Task: estimate the r2SCAN+D3(BJ)+SOC result for CClN (R3m).
Answer: volume 19 Å³/atom
Measurements on CClN (Pmmn) find a volume of 21.63 Å³/atom (diffraction).